Calculated properties

intermetallic Co2FeAl (Fm-3m, No. 225) was studied in PBE, where its V/N equals 11.6 Å³ per atom. Within PET-OMat-S (machine-learned potential), Na2H2PCl (Pm) is found to have a V/N of 18.7 Å³ per atom. Within SevenNet-l3i5+D3(BJ) (machine-learned potential), Zn3CdS2Se2 (P3m1, No. 156) (at p = 8 GPa) is found to have a V/N of 20.3 Å³ per atom. lutetium manganese silicide (LuMnSi2) (Pnma, No. 62) was studied in PBE, where its V/N equals 15.8 Å³ per atom. Within PBE+D3(BJ), PbSiSb2 (R3m, No. 160) is found to have a V/N of 34.8 Å³ per atom. Experiment gives CaS (Fm-3m) at ambient pressure a volume of 23.03 Å³/atom (diffraction). Within PET-MAD-S 1.6 (machine-learned potential), B1 CaS (at p = 2 GPa) is found to have a V/N of 22.5 Å³ per atom. As measured, BP (F-43m) has a volume of 11.77 Å³/atom (diffraction). BP (Fmm2, No. 42) was studied in rVV10, where its V/N equals 16.9 Å³ per atom. tin zinc oxide (SnZnO2) (P4mm, No. 99) (at p = 0.5 GPa) was studied in PBE+D3(BJ), where its V/N equals 16.3 Å³ per atom. Within PBEsol, lead tin tantalum oxide (Pb2SnTaO6) (P4/mmm, No. 123) is found to have a V/N of 13.6 Å³ per atom. Experimentally, ZnS (P63mc) has a volume of 19.81 Å³/atom (diffraction). wurtzite ZnS was studied in CHGNet 0.3.0+D3(BJ) (machine-learned potential), where its V/N equals 19.5 Å³ per atom. PbSrNF (R3m) was studied in PBE+SOC, where its V/N equals 21.5 Å³ per atom. ordered TiSi0.75Ge0.25 (Fmmm, No. 69) was studied in PET-MAD-S 1.6 (machine-learned potential), where its V/N equals 14.8 Å³ per atom. Within r2SCAN+rVV10, B4N3Sb (Amm2, No. 38) is found to have a V/N of 15.1 Å³ per atom. NiPtGeSi (Pm, No. 6) (-0.5% (010) biaxial strain) was studied in PBE, where its V/N equals 14.5 Å³ per atom. Zn5CdS5Se (P3m1, No. 156) (+2% (11-20) biaxial strain) was studied in MACE-MPA-0 (machine-learned potential), where its V/N equals 22.3 Å³ per atom. Within PET-OMAD-S (machine-learned potential), AlGaPAs (Pmm2, No. 25) (uniaxially strained by -1.6% along [010]) is found to have a V/N of 21.3 Å³ per atom. Experiment gives SrPb (Cmcm) a volume of 35.66 Å³/atom (diffraction). Within WC, intermetallic SrPb (Cmcm, No. 63) is found to have a V/N of 35.5 Å³ per atom. magnesium rhodium oxide (MgRh4O8) (R3m, No. 160) was studied in PBEsol, where its V/N equals 11.7 Å³ per atom. Experimentally, unstrained Se (P21/c) has a volume of 28.47 Å³/atom (173 K, diffraction). Se (P21/c, No. 14) (-1% (001) biaxial strain) was studied in MACE-MPA-0+D3(BJ) (machine-learned potential), where its V/N equals 31.0 Å³ per atom. In experiments on Pt7Li (Fm-3m), the volume is 14.41 Å³/atom (diffraction). Pt7Li (Fm-3m) was studied in r2SCAN+SOC, where its V/N equals 14.8 Å³ per atom. lanthanum scandium indium oxide (La2ScInO6) (P21/c, No. 14) was studied in r2SCAN, where its V/N equals 13.7 Å³ per atom. GaB4P5 (Cm) was studied in PBE+D3(BJ), where its V/N equals 12.9 Å³ per atom. intermetallic Be4TiV (F-43m, No. 216) was studied in CHGNet 0.3.0 (machine-learned potential), where its V/N equals 10.4 Å³ per atom. Within PET-OMat-S (machine-learned potential), cobalt hafnium silicide (Co2HfSi2) (I4/mmm, No. 139) (+2.4% (001) biaxial strain) is found to have a V/N of 13.7 Å³ per atom. When AgAl (R-3m) is measured, the volume is 17.18 Å³/atom (diffraction). intermetallic AgAl (Cmmm, No. 65) was studied in PBE, where its V/N equals 17.3 Å³ per atom. zirconium gallium aluminum carbide (Zr4GaAlC2) (P-6m2, No. 187) was studied in PBEsol, where its V/N equals 16.8 Å³ per atom. InB2As3 (P-6m2, No. 187) was studied in PBE+D3(BJ), where its V/N equals 18.3 Å³ per atom. Within PBEsol, YAlPAs (R3m) is found to have a V/N of 26.5 Å³ per atom. Within PBEsol, intermetallic PtTl4 (Im-3m, No. 229) is found to have a V/N of 28.1 Å³ per atom. Measurements on ZrSi2 (Cmcm) find a volume of 16.79 Å³/atom (diffraction). zirconium silicide (ZrSi2) (Fm-3m, No. 225) was studied in r2SCAN, where its V/N equals 20.7 Å³ per atom. aluminum molybdenum nitride (AlMoN2) (P-3m1, No. 164) (at p = 6 GPa) was studied in PET-MAD-S 1.6 (machine-learned potential), where its V/N equals 9.0 Å³ per atom. niobium titanium selenide (NbTiSe4) (Pmn21, No. 31) was studied in r2SCAN, where its V/N equals 22.2 Å³ per atom.